Calculated properties

Compound  Space group  Case  experiment  Theory  Remark  Result
NbYO₄  P2/c  neutral O vacancy defect (VO) (3-fold site), calculated in a cell of 24 atoms  NbYO4 (C2/c): optical gap 4.4 eV (at an unstated temperature, from Tauc plots of transmittance, on a single crystal)  HSE06@PBE  -  calculated widest gap near the Fermi level 3.643 eV; calculated gap between filled and empty levels 1.687 eV
Rb₄Cl₃F  Pm3̄m  -  -  PBE+D3  -  mean electron mass 0.46 electron masses
(100)-oriented Ruddlesden-Popper CdRb₂Cl₄ surface  -  t_film = 13.0 Å  -  HSE06 hybrid DFT  -  electron affinity 2.54 eV
(110)-oriented AlFe₃ surface  Fm3̄m  t_film = 8.1 Å  -  DFT-LDA  -  density of states within about 0.2 eV of the Fermi level 1.043 states/eV per atom; spin polarisation near the Fermi level -45.33 %; largest spin moment on one atom 2.384 μB
MoSiC₂  P6₃mc  -  -  PET-MAD-S 1.6 (machine-learned potential)  without LO-TO splitting  top optical phonon 764 cm⁻¹
Cr₂WP₃  P6̄m2  -  -  r2SCAN+rVV10  -  density of states within about 0.4 eV of the Fermi level 0.500 states/eV per atom
NbHf₂CN₂  P3m1  Mo incorporated on the Hf sublattice (MoHf) (next to 6 N), 1 out of 8  -  r2SCAN meta-GGA  -  lattice constant a 3.194 Å; lattice constant c 7.770 Å; mean distance from the doped site to its 6 nearest neighbours 2.295 Å; change in volume per atom -0.745 %
GeSi₄C  P3m1  As incorporated on the Ge sublattice (AsGe), 1 out of 4  -  r2SCAN meta-GGA  -  density of states within about 0.4 eV of the Fermi level 0.106 states/eV per atom
(001)-oriented β-MoGe₂ surface  -  t_film = 4.1 Å  -  DFT (PBE)  doubtful: it includes the strain energy of another functional's geometry  surface energy 1.35 J/m²
(010)-oriented GeSi₂N₄ surface  P2₁/m  t_film = 7.4 Å  -  DFT (PBE)  -  ionization potential 5.82 eV
GaAlNP  R3m  (11-20) surface, 6.9 Å film  -  r2SCAN meta-GGA  -  surface energy 0.49 J/m²
Fe2PtNi9  P-3m1  (0001) surface, 6.2 Å film  -  DFT (PBE)  -  surface energy 2.12 J/m²
H₄MgCdO₄  C2/m  atomically thin sheet, 1L  -  r2SCAN+D3(BJ)  -  height between the outermost atoms 4.130 Å; lattice constant a 3.271 Å; lattice constant b 5.823 Å
A15 AuNb₃  -  -  Debye temperature 280 K (A15, calorimetric)  DFT (PBE)  -  Poisson's ratio (Hill average) 0.337; longitudinal speed of sound in a polycrystal 4.980 km/s; transverse speed of sound in a polycrystal 2.468 km/s; elastic Debye temperature 315.4 K
(010)-oriented NiCoGeSi surface  Pmc2₁  t_film = 17.5 Å  -  DFT (PBEsol)  -  surface energy 2.25 J/m²
ZnY₂Se₄ spinel  -  Zr incorporated on the Y sublattice (ZrY), 12.5% Zr-doped  -  PBEsol0  doubtful  net spin moment of the cell 0.500 μB; largest spin moment on one atom 0.217 μB
(110)-oriented Ni₃PtFe₂ surface  P4/mmm  t_film = 5.4 Å  -  DFT (PBEsol)  -  mean distance to the nearest neighbour 2.436 Å; distance between the film's outermost nuclei 3.821 Å; shortest distance between two atoms 2.391 Å
(110)-oriented ZnPtSc₂ surface  Fm3̄m  t_film = 4.6 Å  -  DFT (PBEsol)  -  surface energy 1.33 J/m²
(101̄1)-oriented alpha-Zr surface  -  t_film = 12.1 Å  -  DFT (PBEsol)  -  mean distance to the nearest neighbour 3.056 Å; distance between the film's outermost nuclei 9.868 Å; shortest distance between two atoms 3.025 Å
(110)-oriented ordered Hf₀.₅Ti₀.₅C surface  P4/mmm  t_film = 6.7 Å  -  DFT (PBE)  doubtful: it includes the strain energy of another functional's geometry  surface energy 1.65 J/m²
(101̄0)-oriented Pb₂SnSi₃Ge₆ surface  P31m  t_film = 18.7 Å  -  HSEsol  -  work function 4.21 eV
MnRbSb  P4/nmm  neutral H at an interstitial site (Hᵢ), (001) biaxial strain ε = -1.5% (indexed on the ordered crystal's axes), 24 atoms per cell, elemental reference states  -  MACE-MPA-0 (machine-learned potential)  doubtful  defect formation energy -0.05 eV
In₂Te₂S  Cm  -  -  DFT (PBE)  -  shortest distance between two atoms 2.544 Å
Ir₃CoSi₄  Pm  -  -  MACE-MPA-0 (machine-learned potential)  -  shear modulus (Hill average) 87.88 GPa; Young's modulus (Hill average) 228.2 GPa; highest zone-centre vibration of the computed cell 448.0 cm⁻¹; energy of mixing from IrSi and CoSi in the Pnma structure 5.737 meV/atom
Fe  Fm-3m  -  volume 11.58 Å³/atom (diffraction)  DFT (PBE)  doubtful  volume 10.3 Å³ per atom
orthorhombic RuB₂  -  P incorporated on the B sublattice (PB), 1 out of 16  -  DFT (PBEsol)  -  substitution energy 1.45 eV
Na5LiC6  Imm2  (010) surface, 12.1 Å film  -  HSE06@PBE  -  ionization potential 5.62 eV
(111)-oriented Sn surface  Fm3̄m  t_film = 13.9 Å  Sn (I41/amd): mean surface energy 0.68 J/m² (polycrystal)  PET-OMat-S (machine-learned potential)  -  surface energy 0.25 J/m²
α-PbO2-type SnO₂  Pbcn  -  SnO2 (P42/mnm): formation enthalpy -577.6 kJ/mol (298 K)  DFT (PBEsol)  -  energy of formation -1.76 eV per atom
Ag₂In₃MgSr₂  I4mm  -  -  r2SCAN meta-GGA  -  density of states within about 0.4 eV of the Fermi level 0.392 states/eV per atom
(100)-oriented ordered InSe₀.₅S₀.₅ surface  Pmn2₁  t_film = 8.2 Å  -  HSE06@PBE  -  electron affinity 4.23 eV
ordered Sc₀.₇₅Al₀.₂₅N  Pm3̄m  -  -  HSE03  doubtful: it includes the strain energy of another functional's geometry  energy of mixing from ScN and AlN in the Fm-3m structure 138.3 meV/atom